First-principles data

AuAlPBr [R3m]
functional: PBE+D3(BJ)
formation energy from the elements: -0.25 eV per atom

ordered Ga₀.₂₅Al₀.₇₅N [P3m1], +1.6% [0001] uniaxial strain, lateral dimensions fixed
functional: GW (G0W0 from PBE)
calculated smallest valence-to-conduction band gap at the same k-point: 4.796 eV
experiment: Ga0.25Al0.75N (alloy, wurtzite, P63mc): band gap = 5.25 eV (film, 300 K, deep-UV photoluminescence)

aluminum tantalate (AlTaO₄) [I4₁/a]
functional: PBEsol
calculated smallest valence-to-conduction band gap at the same k-point: 3.524 eV

ordered PdGe₀.₅Si₀.₅ [P2₁/m], +1.5% [010] uniaxial strain
functional: RPBE
density of states within about 0.2 eV of the Fermi energy: 0.275 states/eV per atom

indium monotelluride (InTe), freestanding sheet, both in-plane lattice constants changed by -2%
functional: PBE
strain energy: 6.141 meV atom⁻¹
avg. in-plane σ_2D (tension > 0): -1.146 N/m

Ti₃SnO₈ [C2/m], (001) in-plane biaxial strain of +1.2%
functional: LDA
maximum distance from Sn to its first-shell neighbors: 2.057 angstrom
ε_⊥ (normal to the (001) plane): -1.570 %

tantalum ditelluride (TaTe₂) [R3m]
functional: r2SCAN+rVV10
volume: 27.5 Å3/atom
experiment: TaTe2 (C2/m): volume = 26.32 Å³/atom (diffraction)

NbWCr₂N₂ [P4/nmm], (100) in-plane biaxial strain of -0.75%
functional: PBE
volume: 10.9 Å3/atom